Crystal & Space group & Method & Volume [Å³/atom] & expt. \\
\hline
Rh$_{3}$Mn$_{3}$LaP$_{4}$ & P$\bar{6}$m2, hexagonal & PET-OMat-S (machine-learned potential) & 14.1 & - \\
CuBaAs & I4$_{1}$md, tetragonal & hybrid DFT (HSE06) & 25.1 & - \\
Al5P3Sb2 & Imm2 & PET-OMAD-S (machine-learned potential) & 23.5 & - \\
GaGeSe & C2/m, monoclinic & rVV10 & 25.4 & - \\
CdTa2O6 & C2/m & DFT-LDA & 12.8 & - \\
MnMoV$_{2}$ & Fm$\bar{3}$m, cubic & DFT (PBEsol) & 12.7 & - \\
cadmium monosulfide (CdS) & P4$_{2}$/mnm, tetragonal & GAM & 28.3 & CdS (F-43m): volume = 24.81 Å³/atom (diffraction) \\
Ba$_{4}$TeSI$_{2}$ & Cmmm, orthorhombic & DFT (r2SCAN) & 39.9 & - \\
CoIr$_{2}$ & I4/mmm, tetragonal & SevenNet-l3i5 (machine-learned potential) & 13.3 & - \\
Ga$_{5}$Sb$_{3}$Se$_{3}$ & Pmm2, orthorhombic & DFT-LDA & 26.8 & - \\
Ga$_{2}$Te$_{4}$S & C2/m, monoclinic & r2SCAN+D3(BJ) & 29.7 & - \\
Rh$_{2}$V & Fmmm, orthorhombic & DFT (r2SCAN) & 13.6 & - \\